Calculated properties

Crystal, Space group, expt., Theory, Volume [Å³ per atom]
AgMg23W7ReO48, P1, -, r2SCANh, 10.2
CuAlGe2P4, I-4, -, DFT (r2SCAN), 19.4
lanthanum oxide La₂O₃, P6₃mc, La2O3 (Ia-3): volume = 18.62 Å³/atom (diffraction), DFT (r2SCAN), 16.4
lutetium aluminum sulfide LuAl₃S₆, R3m, -, HSE06+D3, 20.1
K₃Al₁₂O₄N₁₀, I-4m2, -, r2SCAN+rVV10, 12.1
CsYSc3Ru3Sn, I-4m2, -, DFT (r2SCAN), 23.8
calcium silver oxide CaAg₂O₄, C2/c, -, DFT (r2SCAN), 15.3
potassium scandium telluride K₃Sc₄Te₈, R-3m, -, r2SCAN+rVV10, 33.2
cesium potassium magnesium fluoride Cs₃K₂Mg₄F₁₃, I4/mmm, -, r2SCAN+rVV10, 14.6
ordered Rb₀.₅Na₀.₅SmO₂, P6₃/mmc, -, DFT (r2SCAN), 16.4
Ta2Re, I4/mmm, -, DFT (r2SCAN), 16.8
Bi₂O₃(SeO₄), P2₁/c, -, r2SCAN+rVV10, 13.4